According to r2SCAN+D3(BJ), Hf2Ta2TeS3Se4 in #8 has a formation energy of -1.25 eV per atom.

According to r2SCAN, Hf8AlGa3S2 in #1 has a formation energy of -0.79 eV per atom.

At the r2SCAN level, Ru3Co3Ni2Al4 in #10 (remark: doubtful) shows a formation energy of -0.33 eV per atom.

At the PBEsol level, GaAlBAs3 in #44 shows a formation energy of -0.09 eV per atom.

At the PBEsol level, AlB2N2P in #119 shows a formation energy of -0.66 eV per atom.

At the PBEsol level, PdSnSe2 in R-3m shows a formation energy of -0.34 eV per atom.

According to BEEF-vdW, Cr2Ta2C3 in #12 (remark: doubtful: it includes the strain energy of another functional's geometry) has a formation energy of -0.40 eV per atom.

According to WC, SrCaSb2O2Se3 in Cm has a formation energy of -1.53 eV per atom.

According to r2SCAN, KSr2BiO5 in Immm has a formation energy of -2.11 eV per atom.

According to r2SCAN, PtAuAg2 in P-6m2 has a formation energy of -0.06 eV per atom.

According to r2SCAN, Mg3Rh3In in R-3m has a formation energy of -0.52 eV per atom.

At the PBEsol level, Fe13SnGe2 in #123 shows a formation energy of -0.06 eV per atom.

At the mBEEF level, calcium metatantalate (CaTa2O6) in #12 (remark: doubtful: it includes the strain energy of another functional's geometry) shows a formation energy of -3.23 eV per atom.

When Zr2Ni7 (C2/m) is measured, the formation enthalpy is -413.4 kJ/mol, or -0.4761 eV/atom (powder, calorimetry). According to PBEsol, Zr2Ni7 in C2/m has a formation energy of -0.46 eV per atom.

According to HSE06, LaCo2SiN in #63 (remark: doubtful) has a formation energy of -0.66 eV per atom.

According to PBEsol, TaVO5 in #62 has a formation energy of -2.68 eV per atom.